BaCaSn2O6 (P4/mmm) / mBJ / electron effective mass m* 0.27 m0
HfMoO5 (I4mm) / PBE / atomic volume 19.5 Å^3/atom
hcp thallium / PET-OMat-S (machine-learned potential) (remark: without LO-TO splitting) / ω_max(Γ) 72 cm^-1
ordered TiTe1.5S0.5, two-dimensional structure, biaxially strained in plane by -1.5% / PBE / electronic density of states near the Fermi level (within about 0.2 eV) 0.660 states/eV per atom
Mn3GeO5 (P-421m) / PBE+U / largest atomic spin magnetic moment 4.610 μ_B
ordered Si0.75Ge0.25O2 (P2) / PBEsol / electron effective mass m* 0.43 m0
ordered Hf0.75Zr0.25O2 (P-42m) / r2SCAN / electron effective mass m* 0.94 m0
SnReS2Se2 (P3m1), +1.5% biaxial strain in the (0001) plane / LDA / electronic density of states near the Fermi level (within about 0.2 eV) 0.427 states/eV per atom
InGa2Al2Sb5 (Imm2), biaxially strained by +2% in the (100) plane / PBEsol / atomic volume 30.9 Å^3/atom
FeV2O6 (C2/m) / LDA (remark: doubtful: it includes the strain energy of another functional's geometry) / E_form -2.32 eV atom⁻¹; vs observed: FeV2O6 (phase not stated): formation enthalpy -1899 kJ/mol (298 K)
ordered Cd0.25Zn0.75O (Cm) / r2SCAN+D3(BJ) / directional harmonic mean hole mass ⟨1/m_h*⟩⁻¹ 0.475 m0
KEuPd5Ag5 (Cmm2) / r2SCAN / magnetic moment per atom 0.57 μB/atom
TaNbV2O10 (Pm), uniaxial strain ε = -2% along [010] / PBE / electron effective mass m* 2.12 m0
NiCu (Cmmm) / r2SCAN (remark: doubtful) / electronic density of states near the Fermi level (within about 0.2 eV) 0.805 states/eV per atom
MgCd3ZnTe5 (Cm), biaxially strained by -1% in the (001) plane / PBEsol / atomic volume 32.4 Å^3/atom
CsLiTaNbO6 (R3m) / MACE-MPA-0+D3(BJ) (machine-learned potential) / E_form -2.58 eV atom⁻¹
potassium tetrachloropalladate(II) (P4/mmm), biaxially strained by +0.75% in the (001) plane / PBEsol / ΔE vs. the undeformed cell 0.188 meV per atom / average in-plane normal stress (+ tensile, − compressive) 0.217 GPa
ordered Ge0.1Si0.9 (I-4m2), uniaxial ε_[100] = +1.6%, ε_⊥ = 0 / PBE / calculated min. direct gap 0.418 eV
barium nickel fluoride (Cmc21), uniaxial ε_[100] = +1.5%, ε_⊥ = 0 / PBEsol / largest atomic spin magnetic moment 1.683 μ_B / ΔE vs. the undeformed cell 0.981 meV per atom / uniaxial normal stress (compression negative) 2.144 GPa; vs observed: unstrained BaNiF4 (orthorhombic, Cmc21): ordered moment 1.96 μB (for Ni, 4.2 K)
ferroelectric lithium niobate (R3c) / PET-OMAD-S (machine-learned potential) / atomic volume 10.5 Å^3/atom; vs observed: volume 10.62 Å³/atom (293 K, diffraction)
ZnSnO2 (Imma) / PBE+D3(BJ) / calculated E_g 1.30 eV
K3TaNb2O9 (Cm), biaxially strained by +3% in the (001) plane / PBE / electron effective mass m* 0.55 m0
lithium scandium tetrafluoride (R-3m) / SevenNet-0 (machine-learned potential) / Hill shear modulus 25.27 GPa / Young's modulus (Voigt–Reuss–Hill average) 66.32 GPa / stiffness matrix element C11 131.3 GPa / stiffness matrix element C12 50.82 GPa / stiffness matrix element C13 30.76 GPa / stiffness matrix element C33 72.70 GPa
Pb3HfTi2O9 (P4/mmm) / MACE-MPA-0+D3(BJ) (machine-learned potential) / wavenumber of the lowest-lying optical phonon at the Brillouin zone centre (negative if imaginary) -182.9 cm^-1
SrH4O3 (Pmc21), -1.6% biaxial strain in the (100) plane / PBE+D3(BJ) / ΔE vs. the undeformed cell 1.607 meV per atom / average in-plane normal stress (+ tensile, − compressive) -1.329 GPa
Cr4GaAlC2 (P-6m2), biaxially strained by +1% in the (0001) plane / PBE / electronic density of states near the Fermi level (within about 0.2 eV) 0.876 states/eV per atom / ΔE vs. the undeformed cell 2.419 meV per atom / average in-plane normal stress (+ tensile, − compressive) 3.366 GPa
NbTi3Si3Ge (Pm) / PBE / electronic density of states near the Fermi level (within about 0.2 eV) 0.591 states/eV per atom
CsKFCl (P4/mmm) / PET-MAD-S 1.6 (machine-learned potential) (remark: without LO-TO splitting) / ω_max(Γ) 209 cm^-1
FePtNi6 (Pmm2), biaxially strained by +0.5% in the (001) plane / PET-OMat-S (machine-learned potential) / ΔE vs. the undeformed cell 0.582 meV per atom / average in-plane normal stress (+ tensile, − compressive) 1.599 GPa
LaYCr2O6 (R3), uniaxial strain ε = +2% along [0001] / HSE03 / calculated E_g 4.15 eV
Heusler FeCo2In (Fm-3m), biaxially strained by -1.5% in the (001) plane / PBE / magnetic moment per atom 1.30 μB/atom
WTiRu2O8 (P2/m), uniaxial strain ε = -1.5% along [001] / r2SCAN / a 4.796 angstrom / cell length b 2.870 angstrom / cell parameter along the c axis 9.345 angstrom / theoretical density 7.253 g/cm³ / average nearest-neighbor distance 1.945 angstrom / shortest Ti–neighbor distance in the first coordination shell 1.928 angstrom